First-principles data

## ZrCoGe [Pnma], (101) surface
r²SCAN results
work function φ: 3.54 eV

## monoclinic Na2Ba4Ca3MgB6N12(010) [C2/m]
r²SCAN results
remark: may be polar
γ_surf: 1.16 J/m2

## monoclinic RbTh2(AsO4)3 [C2/c]
DD-RSH-CAM with spin-orbit coupling results
theoretical smallest vertical gap relative to the band gap E_g, both from DD-RSH-CAM: 0.00 eV

## GeSi2O6 [Pnma]
r2SCAN+rVV10, without spin-orbit coupling, over all directions results
CBM effective mass: 0.46 m_0

## rhombohedral BaCdOTe(11-20) [R3m]
r²SCAN results
molecular H2 adsorption energy (DFT, r2SCAN): -0.08 eV

## orthorhombic Ca2PbSnSe4 [Imm2]
r2SCAN+rVV10 results
formation energy from the elements: -1.43 eV atom⁻¹

## tetragonal TlLa2O2 [I4/mmm]
PBEsol results
site magnetic moment (max.): 0.38 Bohr magnetons
magnetisation μ_0M: 0.00 T
abs((N_↑ − N_↓)/(N_↑ + N_↓)) at E_F: 0.00 %
energy by which FM order is favored over the best competing order: -5 meV per magnetic atom

## Au2TlP2 [Cmcm]
r²SCAN results
ρ_calc: 10.25 g/cc
energy above the lowest-energy combination of other phases: 9 meV/atom
cohesive energy: 3.33 eV atom⁻¹
N(E_F): 0.26 per eV per atom

## rhombohedral LaHfN2 [R-3m]
r²SCAN results
⟨γ⟩_Wulff: 1.12 J/m2
fractional area of the dominant set of symmetry-equivalent faces on the Wulff polyhedron: 93 %
equilibrium morphology flatness: 1
Wulff shape elongation: 1.05
sphericity (Wulff construction): 0.83
5 nm particle formation energy: -1.632 eV atom⁻¹

## orthorhombic SnOF2 [Pnma]
HSE06 results
theoretical E_g: 4.33 eV

## rhombohedral Cs2La2GeS2 [R-3m]
optB86b-vdW results
net magnetization: 0.00 μ_B/atom

## monoclinic Ca4SiTe2 [Cc]
r²SCAN results
net magnetization: 0.00 μ_B/atom

## monoclinic Cs2Rb3Ti8O18 [Pm]
r²SCAN results
shear modulus of elasticity: 35 GPa
Young's modulus: 92 GPa

## cubic LiTaIrIn [F-43m]
r²SCAN results
energy above the lowest-energy combination of other phases: 34 meV/atom

## orthorhombic GaPO4 [Pbca]
HSE06 results
theoretical minimum vertical gap between the valence and conduction bands: 6.65 eV
ρ_calc: 2.93 g/cc
energy above the lowest-energy combination of other phases: 10 meV/atom
experiment: GaPO4 (P3121): band gap = 7.1 eV; GaPO4 (trigonal, P3121): density = 3.567 g/cm³

## tetragonal Y7InN7 [I4/mmm]
r²SCAN results
cell volume per atom: 15.8 Å3/atom

## orthorhombic CuAu3Al2 [Pmn21]
r²SCAN results
shear modulus of elasticity: 37 GPa
Young's modulus: 102 GPa

## tetragonal KLiBa2Ge4Te [P-42m]
DD-r2SCANH with spin-orbit coupling results
DD-r²SCANH direct–fundamental gap difference E_g,dir − E_g: 0.18 eV

## BaSr3Mn2Ti2O12 [P63/mmc]
HSE06 results
theoretical minimum vertical gap between the valence and conduction bands: 3.55 eV

## monoclinic ScI2Cl [C2/m]
r2SCAN+rVV10 results
shear modulus of elasticity: 7 GPa
Young's modulus: 17 GPa

## Ca2NiAu [Pmmn]
r²SCAN results
formation energy from the elements: -0.44 eV atom⁻¹

## monoclinic TiWSbAs3 [C2/m]
r²SCAN results
net magnetization: 0.00 μ_B/atom

## antifluorite Mg2Si(331)
r²SCAN results
γ_surf: 0.85 J/m2

## rhombohedral Ge2TeBr2(01-15) [R-3m]
r2SCAN+rVV10 results
γ_surf: 0.22 J/m2